How well do first-principles methods describe Ba2FeReO6 (I4/mmm)?

### Net moment
| source | value | notes |
|---|---|---|
| PBE+U | 0.3 μB/atom | calculated |
| DFT-r2SCAN | 0.3 μB/atom | calculated |
| r2SCAN+U | 0.3 μB/atom | calculated |
| expt. | 0.3 μB | saturation moment per atom, high-field magnetization |